DFT results

[PBEsol+D3] orthorhombic tridymite (SiO2) (space group #20), +1.8% shear strain between [001] and [100]: theoretical minimum vertical band gap = 5.763 eV; vs experimental value: unstrained SiO2 (P42/mnm): optical gap 8.75 eV (single crystal, 290 K, optical absorption threshold)